Simulation summary

PbHgSSe [Pmm2] by GGA-PBEsol => ρ 8.544 g/cc, average nearest-neighbour interatomic distance 2.742 angstrom, cell parameter a 4.237 angstrom, cell parameter along the b axis 5.666 angstrom, lattice parameter c 4.201 angstrom, mean bond length between the Hg site and its 2 nearest neighbours 2.620 angstrom
Ba₄Sb₃ [I4̄3d] by r²SCAN => ρ 5.218 g/cc, average nearest-neighbour interatomic distance 3.524 angstrom, cell parameter a 10.52 angstrom, mean bond length between the Sb site and its 8 nearest neighbours 3.644 angstrom
Nb₂S₅ [Pbam] by GGA-PBE => ρ 2.902 g/cc, average nearest-neighbour interatomic distance 2.293 angstrom, cell parameter along the b axis 15.63 angstrom, lattice parameter c 4.050 angstrom, minimum nearest-neighbour distance for Nb 2.243 angstrom
Ti₂SnPb₃O₉ [P4/mmm] by GGA-PBEsol => ρ 8.646 g/cc, average nearest-neighbour interatomic distance 2.123 angstrom, cell parameter a 3.982 angstrom, lattice parameter c 11.87 angstrom, mean bond length between the Sn site and its 6 nearest neighbours 2.021 angstrom
ordered Mg₀.₅Zn₀.₅ [Pm3̄m] by GGA-PBE => ρ 4.141 g/cc, average nearest-neighbour interatomic distance 2.859 angstrom, cell parameter a 3.301 angstrom, minimum nearest-neighbour distance for Zn 2.859 angstrom
ZrTaS₃Te [P3m1] by PBE+D3(BJ) => ρ 6.465 g/cc, average nearest-neighbour interatomic distance 2.570 angstrom, cell parameter a 3.417 angstrom, lattice parameter c 12.60 angstrom, mean bond length between the Zr site and its 3 nearest neighbours 2.490 angstrom
PbRuO3 [Pm-3m] by GGA-PBEsol => ρ 9.759 g/cc, average nearest-neighbour interatomic distance 2.127 angstrom, cell parameter a 3.928 angstrom, mean bond length between the Pb site and its 12 nearest neighbours 2.778 angstrom
Mg10SSe8Te [Cm] by GGA-PBEsol => ρ 3.254 g/cc, average nearest-neighbour interatomic distance 2.554 angstrom, cell parameter a 29.94 angstrom, cell parameter along the b axis 4.216 angstrom, lattice parameter c 8.448 angstrom, angle between the a and c axes of the conventional cell 98.11 degrees
PdZrSi₂ [Pmn2₁] by GGA-PBE => ρ 6.628 g/cc, average nearest-neighbour interatomic distance 2.586 angstrom, cell parameter a 4.021 angstrom, cell parameter along the b axis 5.940 angstrom, lattice parameter c 5.325 angstrom, mean bond length between the Pd site and its 7 nearest neighbours 2.590 angstrom
ordered Si₀.₅Ge₀.₅ZrO₄ [Pmm2] by GGA-PBEsol => ρ 5.492 g/cc, average nearest-neighbour interatomic distance 1.911 angstrom, cell parameter a 3.202 angstrom, cell parameter along the b axis 3.558 angstrom, lattice parameter c 10.91 angstrom, mean bond length between the Si site and its 4 nearest neighbours 1.840 angstrom
loellingite iron diarsenide by GGA-PBEsol => ρ 7.742 g/cc, average nearest-neighbour interatomic distance 2.328 angstrom, cell parameter a 5.251 angstrom, cell parameter along the b axis 5.912 angstrom, lattice parameter c 2.842 angstrom, mean bond length between the Fe site and its 6 nearest neighbours 2.345 angstrom [experiment: density 7.4 g/cm³ (loellingite), a = 5.301, b = 5.986, c = 2.882 Å (diffraction, on the paper's own axes)]
MnAu [Pm-3m] by LDA (remark: not the ground state) => ρ 13.89 g/cc, average nearest-neighbour interatomic distance 2.694 angstrom, cell parameter a 3.111 angstrom, mean bond length between the Au site and its 8 nearest neighbours 2.694 angstrom [experiment: a = 3.255 Å (β, CsCl type)]
SnSeTe [P3m1] by PBE+D3(BJ) => ρ 6.586 g/cc, average nearest-neighbour interatomic distance 2.869 angstrom, cell parameter a 4.064 angstrom, lattice parameter c 5.734 angstrom, mean bond length between the Sn site and its 6 nearest neighbours 2.889 angstrom
ordered Al₀.₇₅Ga₀.₂₅N [Pm] by GGA-PBE => ρ 3.931 g/cc, average nearest-neighbour interatomic distance 1.908 angstrom, cell parameter a 5.082 angstrom, cell parameter along the b axis 3.150 angstrom, lattice parameter c 5.454 angstrom, angle between the a and c axes of the conventional cell 90.04 degrees
YIn2GaO6 [R3] by GGA-PBE => ρ 6.331 g/cc, average nearest-neighbour interatomic distance 2.084 angstrom, cell parameter a 5.498 angstrom, lattice parameter c 14.56 angstrom, mean bond length between the Y site and its 6 nearest neighbours 2.295 angstrom
rock-salt InN [Fm-3m] by r²SCAN => ρ 8.482 g/cc, average nearest-neighbour interatomic distance 2.328 angstrom, cell parameter a 4.655 angstrom, mean bond length between the N site and its 6 nearest neighbours 2.328 angstrom [experiment: InN (hexagonal, P63mc): density 6.89 g/cm³]
Sn4PbSTe4 [R3m] by GGA-PBE => ρ 6.379 g/cc, average nearest-neighbour interatomic distance 3.080 angstrom, cell parameter a 4.472 angstrom, lattice parameter c 55.22 angstrom, mean bond length between the Pb site and its 6 nearest neighbours 3.165 angstrom
BiPb₆Na₂SbO₁₂ [R3̄] by GGA-PBE => ρ 8.415 g/cc, average nearest-neighbour interatomic distance 2.200 angstrom, cell parameter a 10.26 angstrom, lattice parameter c 11.77 angstrom, mean bond length between the Pb site and its 8 nearest neighbours 2.810 angstrom
VHf₃CN₃ [Amm2], alternating spin-up and spin-down (001) planes by GGA-PBE => ρ 11.84 g/cc, average nearest-neighbour interatomic distance 2.206 angstrom
ordered In₀.₅Ga₀.₅Sb [F4̄3m] by GGA-PBEsol => ρ 5.658 g/cc, average nearest-neighbour interatomic distance 2.701 angstrom, cell parameter a 12.62 angstrom
SnCa₂TeO₆ [C2/m] by GGA-PBE => ρ 5.087 g/cc, average nearest-neighbour interatomic distance 2.156 angstrom, cell parameter a 9.976 angstrom, cell parameter along the b axis 5.841 angstrom, lattice parameter c 5.752 angstrom, angle between the a and c axes of the conventional cell 124.6 degrees
ordered Mg₀.₅Cd₀.₅Te [P4̄m2] by GGA-PBE => ρ 4.606 g/cc, average nearest-neighbour interatomic distance 2.830 angstrom, cell parameter a 4.650 angstrom, lattice parameter c 6.536 angstrom, mean bond length between the Mg site and its 4 nearest neighbours 2.818 angstrom
iridarsenite (IrAs2) [P21/c] by r²SCAN => ρ 10.71 g/cc, average nearest-neighbour interatomic distance 2.444 angstrom, cell parameter a 6.093 angstrom, cell parameter along the b axis 6.100 angstrom, lattice parameter c 6.193 angstrom, angle between the a and c axes of the conventional cell 112.9 degrees [experiment: density 10.92 g/cm³ (iridarsenite), a = 6.055, b = 6.072, c = 6.159 Å (powder, on the paper's own axes)]
TaCe₂PO₈ [Cm] by GGA-PBE => ρ 6.890 g/cc, average nearest-neighbour interatomic distance 1.903 angstrom, cell parameter a 14.37 angstrom, cell parameter along the b axis 3.922 angstrom, lattice parameter c 5.318 angstrom, angle between the a and c axes of the conventional cell 93.89 degrees